Benchmark for Mo3Al2C (P4132)

Band gap
- calculated, rMS-RPBEl: 0.00 eV
- calculated, DFT (PBEsol): 0.00 eV
- calculated, r2SCAN+SOC: 0.00 eV
- calculated, revTPSS: 0.00 eV
- calculated, TM: 0.00 eV
- calculated, DFT (LDA): 0.00 eV
- calculated, r2SCAN+rVV10: 0.00 eV
- calculated, SG4: 0.00 eV
- calculated, DFT (r2SCAN): 0.00 eV
- calculated, hybrid DFT (HSE06): 0.00 eV
- calculated, PBEsol+DMFT: 0.00 eV
- measured: 0 eV (a metal, no gap)

Debye temperature
- calculated, DFT (r2SCAN): 495 K
- measured: 338.5 K (filled beta-Mn structure, cubic, calorimetric, relaxation calorimetry)
- measured: 315 K (polycrystal, calorimetric, low-temperature normal-state specific heat in magnetic field)
- measured: 338 K (from the low-temperature heat capacity, on a polycrystal)

Bulk modulus
- calculated, DFT (r2SCAN): 232 GPa
- calculated, r2SCAN+rVV10: 237 GPa
- calculated, DFT (LDA): 245 GPa
- calculated, DFT (PBEsol): 235 GPa
- measured: 221 GPa